## TaGeSi [P4mm, no. 99], lattice parameters set to WGeSi values
PBEsol results
density of states within about 0.4 eV of the Fermi energy: 0.266 states/eV per atom

## cubic BaSnO3 [Pm-3m], started as P4mm
HSE06@PBE results
theoretical Eg^dir: 2.946 eV
measured: smallest direct gap = 3.1 eV (cubic perovskite, single crystal, optical transmission)

## TiNbN2 [P4/mmm, no. 123], lattice parameters set to HfTiN2 values
SevenNet-0 (machine-learned potential) results
compression modulus: 262 GPa

## Sn2CuAuNi4 [R-3m, no. 166]
PBE results
remark: without LO-TO splitting
top zone-centre optical mode: 208 1/cm

## Ba2SnTiO6 [P4/mmm], at 8 GPa
HSE06 results
theoretical Eg^dir: 3.456 eV

## B31 nickel monosilicide, 3 GPa
PBEsol results
a: 5.088 angstrom
unit-cell edge length b: 3.344 angstrom
c lattice constant: 5.463 angstrom
volumetric mass density: 6.201 g/cc
average nearest-neighbor distance: 2.257 angstrom
shortest Ni nearest-neighbour distance: 2.257 angstrom
measured: NiSi (Pnma): a = 5.15, b = 3.35, c = 5.6 Å (powder, X-ray diffraction, on the paper's own axes); NiSi (orthorhombic, Pnma) at ambient pressure: density = 5.97 g/cm³ (calculated from X-ray lattice constants)

## Ga3N2As [Imm2, no. 44]
PBEsol results
speed of sound (shear waves, polycrystal): 3.426 km/s
Debye temperature from elastic wave velocities: 466.0 K

## TaNb3As2Bi2 [Cm], -4.5% biaxial strain in the (010) plane
PBEsol results
a: 11.84 angstrom
unit-cell edge length b: 3.768 angstrom
c lattice constant: 7.037 angstrom
volumetric mass density: 11.32 g/cc
average nearest-neighbor distance: 2.630 angstrom
shortest Ta nearest-neighbour distance: 2.533 angstrom

## MoSeTe [P-6m2, no. 187]
PET-OMat-S+D3(BJ) (machine-learned potential) results
remark: without LO-TO splitting
top zone-centre optical mode: 337 1/cm

## In2GaNAs2 [I-4m2, no. 119]
PBE+D4 results
enthalpy of formation: -0.04 eV per atom

## OsTaLi2O6 [R3, no. 146], biaxially strained by +2.4% in the (0001) plane, cell otherwise fixed
LDA results
net spin moment: 0.14 μ_B/atom

## Li2BiNbO6 [R-3], +1% biaxial strain in the (0001) plane
PBE results
strain energy: 1.196 meV/atom
direction-averaged in-plane stress σip (positive for tension): 1.910 GPa